Calculated properties

Formula  Space group  System  measured  Method  Remark  Result
HfNbTi2O8  Pm  sheared by +2.4% between the [100] and [010] axes  -  DFT (PBE)  -  net magnetization 0.06 μB per atom
MgZn6O7  C2/m  -  -  r2SCAN meta-GGA  doubtful: it includes the strain energy of another functional's geometry  formation enthalpy -1.77 eV per atom
SrBaTi2O6  P4/mmm  (001) plane strained biaxially by +2%  -  DFT (PBEsol)  -  atomic volume 12.5 Å3/atom
C14 ZrCr2  P63/mmc  -  volume 15.54 Å³/atom (diffraction)  DFT (PBEsol)  -  atomic volume 14.6 Å3/atom
Cu2GaAlO4  Pnnm  ε_biax = -4.5% in the (001) plane, all other strains zero  -  CHGNet 0.3.0 (machine-learned potential)  -  strain energy 70.74 meV atom⁻¹; mean in-plane stress (negative in compression) -25.46 GPa
Ba2PbSnO6  P4/mmm  -  -  MACE-MPA-0 (machine-learned potential)  -  polycrystalline shear modulus in the Voigt-Reuss-Hill approximation 66.90 GPa; Young's modulus (Voigt–Reuss–Hill average) 168.6 GPa; elastic constant C11 204.9 GPa; elastic constant C12 80.84 GPa; elastic constant C13 66.27 GPa; elastic constant C33 217.0 GPa
CoFe2O4  Fd-3m  (001) plane strained biaxially by +1.5%  -  SevenNet-0 (machine-learned potential)  -  atomic volume 11.3 Å3/atom
ordered Sn0.25Si0.75  P3m1  at p = 6 GPa  -  r2SCAN meta-GGA  -  lattice parameter a 3.906 Å; c lattice constant 26.34 Å; ρ_calc 3.874 g/cm³; mean NN distance 2.382 Å; minimum first-shell distance around Sn 2.471 Å; longest center-to-vertex distance in the Sn coordination polyhedron 2.669 Å
Sb3AlAs4  Pmm2  -  -  SevenNet-l3i5 (machine-learned potential)  -  atomic volume 25.3 Å3/atom
antiperovskite Mn3ZnC  Pm-3m  spins ferromagnetic  Mn3ZnC (perovskite, Pm-3m): saturation moment per atom 0.6 μB  LAK  -  net magnetization 1.94 μB per atom
Sn4C3Ge  P-43m  -  -  DFT (PBE)  without LO-TO splitting  highest-frequency Γ mode without LO–TO splitting 499 cm^-1
WCoPtNi  Pmmm  -  -  optB88-vdW  doubtful: it includes the strain energy of another functional's geometry  formation enthalpy -0.03 eV per atom
ZnCdBi4O12  Pm  (100) plane strained biaxially by +1.6%  -  DFT (PBE)  -  lattice parameter a 5.457 Å; cell parameter along the b axis 8.194 Å; c lattice constant 5.945 Å; ρ_calc 7.531 g/cm³; mean NN distance 2.136 Å; minimum first-shell distance around Zn 2.063 Å
Ge3Si  C2/m  -3% biaxial strain in the (001) plane  -  GFN1-xTB (tight binding)  without LO-TO splitting  highest-frequency Γ mode without LO–TO splitting 461 cm^-1
La2O3  P6/mmm  (0001) plane strained biaxially by +2%  unstrained La2O3 (Ia-3): volume 18.62 Å³/atom (diffraction)  DFT (PBEsol)  -  atomic volume 23.1 Å3/atom
SnGeTe4  P-3m1  -  -  r2SCAN meta-GGA  doubtful: it includes the strain energy of another functional's geometry  formation enthalpy 0.01 eV per atom
CrTiCN  P4/mmm  -  -  PET-OMat-S (machine-learned potential)  not the ground state  lowest Γ-point phonon frequency excluding acoustic modes (imaginary reported as negative) -82.75 cm^-1
Ga4PAsSb2  I-4  -  -  MACE-MPA-0 (machine-learned potential)  -  B0 56 GPa
ZrMoCo6  Pmm2  -  -  DFT (PBE)  -  atomic volume 12.4 Å3/atom
GaAl3O6  R-3  -  GaAl3O6 (alloy, R-3c): band gap 7.88 eV (film, XPS energy-loss onset)  HSE06@PBE  -  calculated minimum direct energy gap 6.479 eV
WAsBr  P-6m2  at p = 6 GPa  -  optB88-vdW  -  calculated bandgap 0.00 eV
pre-perovskite PbTiO3  -  (001) plane strained biaxially by +0.75%  -  DFT (PBE)  -  strain energy 0.395 meV atom⁻¹; mean in-plane stress (negative in compression) 0.562 GPa
SnSSe  P3m1  ε_biax = +1.6% in the (0001) plane, all other strains zero  -  PBE+D3(BJ)  -  mean NN distance 2.664 Å; minimum first-shell distance around Sn 2.618 Å; longest center-to-vertex distance in the Sn coordination polyhedron 2.724 Å
AlSb  -  -  Poisson's ratio 0.268 (isotropic average of measured elastic constants), Knoop hardness 4 GPa, longitudinal speed of sound 4.85 km/s (298 K), transverse speed of sound 2.84 km/s, Debye temperature 292 K  r2SCAN meta-GGA  -  ν (Hill average) 0.256; estimated Vickers hardness (empirical correlation) 4.905 GPa; polycrystalline P-wave velocity 4.861 km/s; transverse acoustic velocity vT in polycrystalline form 2.784 km/s; Debye temperature from elastic wave velocities 298.1 K
KLiH2S2  P-4m2  at p = 8 GPa  -  PBE+D3(BJ)  -  atomic volume 14.5 Å3/atom
CdIn2SnO6  P-6m2  -  -  MACE-MPA-0 (machine-learned potential)  -  elastic constant C44 34.29 GPa; ν (Hill average) 0.414
GaB5N5P  P3m1  -  -  r²SCAN+D3(BJ)  -  ρ_calc 3.096 g/cm³; mean NN distance 1.633 Å; lattice parameter a 2.572 Å; c lattice constant 21.04 Å; mean Ga-site bond distance (CN = 3) 1.899 Å
TaMoN2  P-6  -  -  DFT (PBEsol)  -  lattice parameter a 5.149 Å; c lattice constant 5.734 Å; ρ_calc 11.54 g/cm³; mean NN distance 2.053 Å; minimum first-shell distance around Ta 2.134 Å; longest center-to-vertex distance in the Ta coordination polyhedron 2.152 Å
InAlPSb  Pmm2  -  -  DFT (PBEsol)  -  formation enthalpy -0.17 eV per atom
Sc2Se2Te  -  isolated sheet  -  RPBE  -  conduction band minimum below the vacuum level 4.42 eV
ordered Sc0.5In0.5N  R-3m  -  -  DFT (PBE)  -  lattice parameter a 3.272 Å; c lattice constant 31.79 Å; ρ_calc 6.348 g/cm³; mean NN distance 2.293 Å
NbWTi2O8  P2/m  (010) plane strained biaxially by -2%  -  DFT (PBEsol)  -  longest center-to-vertex distance in the O coordination polyhedron 2.024 Å; lattice strain perpendicular to the (010) planes 1.962 %